Calculated properties

formula, space group, case, method, remark, result, measured
Heusler ScPd2Al, Fm-3m, "Si substituting for Al, 1 in 8", PBEsol, -, density of states within about 0.4 eV of the Fermi level 0.499 states/eV per atom, -
monoclinic HgO7V2Zn, No. 5, -, WC, -, calculated band gap 2.01 eV, -
tetragonal CaMgMo2O12Te2, No. 81, -, DD-r²SCANH, -, calculated band gap 4.93 eV, -
IrPd3Ni4Si8, Cm, "neutral C interstitial, 32-atom cell", r²SCAN+rVV10, -, density of states within about 0.4 eV of the Fermi level 0.283 states/eV per atom, -
orthorhombic CaMg4Rh, No. 51, "neutral antisite magnesium on the rhodium sublattice, supercell size: 24 atoms, reference: pure elements", OFR2, doubtful: it includes the strain energy of another functional's geometry, defect formation energy 1.87 eV, -
tetragonal ordered Mg0.4Cd0.6Se0.4Te0.6, No. 119, "sodium substituting for magnesium, site fraction 1/6", PBEsol+D3(BJ), doubtful, net spin moment of the cell 0.011 μB; largest spin moment on one atom 0.003 μB, -
cubic PtRhScZn(110), No. 216, t_film = 8.8 Å, r2SCAN, -, calculated band gap 0.00 eV, -
monoclinic ordered In0.5Al0.5P, No. 8, -, DD-r²SCANH, -, calculated band gap 2.46 eV, "In0.5Al0.5P (zincblende random alloy, F-43m): smallest direct gap = 2.6 eV (film, low-temperature optical absorption)"